We ran DFT (PBE) on ordered Cd₂SnS₂Te₀.₅Se₀.₅ (Amm2, No. 38) and found that its E_form is -0.42 eV/atom.
When HfCo₂Cu (P3m1, No. 156) is calculated with DFT (PBEsol), the magnetization M is 0.82 μ_B/atom.
When In₅GaP₅Sb (P3m1, No. 156) (with the lattice vectors of In₅GaAs₅Sb) is calculated with DFT (PBEsol), the elastic stiffness constant C44 is 24.27 GPa, the Poisson's ratio from the Hill-averaged bulk and shear moduli is 0.213, the longitudinal sound velocity v_l (polycrystalline) is 4.154 km s⁻¹, the S-wave velocity of the polycrystalline material is 2.507 km s⁻¹ and the elastic-constant Debye temperature T_D is 270.8 K.
When Cs₂KAgF₆ (Fm3̄m, No. 225) is calculated with DFT (PBEsol), the atomic volume is 19.2 Å3/atom. Experimentally, it has a volume of 19.31 Å³/atom (diffraction).